DFT results

monoclinic NiPtTi₂Si₄ (Pm, monoclinic), -1.6% biaxial strain parallel to (001) | PW91 | density of states within about 0.2 eV of the Fermi level 0.404 states/eV per atom
Pb2HfTiO6 (P4/mmm) | SevenNet-0 (machine-learned potential) (remark: without LO-TO splitting) | top optical phonon 715 cm-1
WReS2Se2 (P-6m2) | GGA-PBE | density of states within about 0.2 eV of the Fermi level 0.405 states/eV per atom | spin polarisation near the Fermi level 17.34 % | largest spin moment on one atom 0.457 μB
monoclinic AlIn₅PSb₅ (Cm, monoclinic), under uniaxial strain of +1% in the [100] direction | GGA-PBE | volume 34.0 Å³/atom
Al4PAs2Sb (Pm) | PET-MAD-S 1.6 (machine-learned potential) | lowest optical phonon at the zone centre (negative if imaginary) 72.02 cm⁻¹
B1 TiC, +3% biaxial strain parallel to (111), zero out-of-plane strain | GGA-PBEsol (remark: doubtful) | mean Fermi velocity 5.142 10⁵ m/s
cubic In₂CdLi (F4̄3m, cubic), keeping the LiMgIn₂ lattice | LDA (remark: doubtful) | density of states within about 0.2 eV of the Fermi level 0.461 states/eV per atom | mean Fermi velocity 10.02 10⁵ m/s
Pt2CuAl6 (I4/mmm), +0.75% biaxial strain in the (001) plane | GGA-PBE | lowest optical phonon at the zone centre (negative if imaginary) 83.43 cm⁻¹
InLi3O2 (R-3m) | GGA-PBEsol | calculated smallest direct gap 1.256 eV
Cu (Fm-3m) | AM05 | volume 11.3 Å³/atom; vs measured: volume 11.81 Å³/atom (diffraction)
C15b SnCu₄Mg, under uniaxial strain of +1.5% in the [110] direction | GGA-PBE | energy relative to the unstrained cell 1.306 meV/atom | uniaxial stress, positive in tension 1.969 GPa
wurtzite CdSe, +1.5% biaxial strain parallel to (0001) | GGA-PBEsol | lowest optical phonon at the zone centre (negative if imaginary) 34.13 cm⁻¹
tetragonal Co₂SrAs₂ (I4/mmm, tetragonal), +6.75% [001]/[110] shear strain | GGA-PBE | density of states within about 0.2 eV of the Fermi level 0.681 states/eV per atom | spin polarisation near the Fermi level 27.91 % | largest spin moment on one atom 0.444 μB
rock-salt ScAs | GGA-PBE | volume 20.6 Å³/atom; vs measured: volume 20.39 Å³/atom (diffraction)
orthorhombic ordered Sn₀.₂₅Ge₀.₂₅Si₀.₅O₂ (Imm2, orthorhombic), -1% biaxial strain parallel to (001) | GGA-PBEsol | mean electron mass 0.31 m_e
hexagonal CdY₂Se₄ (P6̄m2, hexagonal) | PBE0@PBE | calculated band gap 2.58 eV
monoclinic In₅N₂Sb₂As (C2, monoclinic) | GGA-PBEsol | density 6.359 g/cm³ | mean distance to the nearest neighbour 2.354 Å | lattice constant a 12.72 Å | lattice constant b 5.793 Å | lattice constant c 9.075 Å | β of the conventional cell 134.0 °
hexagonal Hf₂S (P6₃/mmc, hexagonal), +1% biaxial strain parallel to (112̄0), zero out-of-plane strain | GGA-PBE | density of states within about 0.2 eV of the Fermi level 0.463 states/eV per atom | energy relative to the unstrained cell 3.503 meV/atom | mean in-plane stress, positive in tension 3.136 GPa
MgSnO2 (P4mm) | SevenNet-0+D3(BJ) (machine-learned potential) | volume 16.1 Å³/atom
monoclinic CrVTi₄C₄ (C2/m, monoclinic), -3.6% biaxial strain parallel to (001) | GFN1-xTB (tight binding) | energy relative to the unstrained cell 29.51 meV/atom | mean in-plane stress, positive in tension -13.78 GPa
NbBi (I41md), -1.6% biaxial strain in the (001) plane | PET-MAD-S 1.6 (machine-learned potential) | lowest optical phonon at the zone centre (negative if imaginary) 93.55 cm⁻¹
tetragonal Zn₃S₂Te (I4̄m2, tetragonal) | r2SCAN+D3(BJ) | energy of formation -0.81 eV/atom
orthorhombic PbSiC₂ (Pmm2, orthorhombic), keeping the GeSiC₂ lattice | GGA-PBEsol | mean distance to the nearest neighbour 1.773 Å | mean distance from the Pb site to its 2 nearest neighbours 2.237 Å
trigonal GaIn₂AsSb₂ (P3m1, trigonal), under uniaxial strain of +1% in the [11̄00] direction | GGA-PBE | calculated band gap 0.00 eV
orthorhombic ordered Zr₀.₅Ti₄.₅Ge₃ (Amm2, orthorhombic), external pressure of 3 GPa | r²SCAN | density of states within about 0.4 eV of the Fermi level 0.643 states/eV per atom
HfCoSn (P-62c) | GGA-PBE | largest spin moment on one atom 0.000 μB
antiperovskite AlMn₃C (Pm3̄m, cubic), keeping the Mn₃ZnC lattice | GGA-PBE | mean distance to the nearest neighbour 2.095 Å | mean distance from the Al site to its 12 nearest neighbours 2.736 Å
orthorhombic InBAsSb (Pmm2, orthorhombic) | MACE-MPA-0 (machine-learned potential) (remark: without LO-TO splitting) | top optical phonon 404 cm-1
trigonal InNO₄ (P3₂21, trigonal), under uniaxial strain of -3% in the [112̄0] direction | GGA-PBE | mean electron mass 0.32 m_e
orthorhombic Pt₅CoPdMn (Pmm2, orthorhombic) | GGA-PBE | density of states within about 0.2 eV of the Fermi level 1.187 states/eV per atom | spin polarisation near the Fermi level -6.15 % | largest spin moment on one atom 3.477 μB
InSe, two-dimensional crystal | GGA-PBEsol | ionization energy 6.08 eV
orthorhombic NbTa₂SbO₁₀ (Pmm2, orthorhombic) | LDA (remark: doubtful: it includes the strain energy of another functional's geometry) | energy of formation -2.72 eV/atom